{"formula": "K₂Ge₂Se₅", "sg": "P2₁/m", "xc": "DFT (PBE)", "V/N [A^3/atom]": 34.6, "measured": "volume = 32.08 Å³/atom (diffraction)"}